Simulation summary

ferruccite (NaBF4) in Cmcm by DFT-PBEsol -> a-axis length 6.863 Å, unit-cell parameter b 6.193 Å, c 6.868 Å, density 2.498 g cm⁻³, mean distance to the closest neighbouring atom 1.558 Å, shortest center-to-vertex distance in the B coordination polyhedron 1.404 Å [experiment: a = 6.842, b = 6.272, c = 6.795 Å (293 K, synchrotron powder XRD, on the paper's own axes), density = 2.47 g/cm³ (293.15 K)]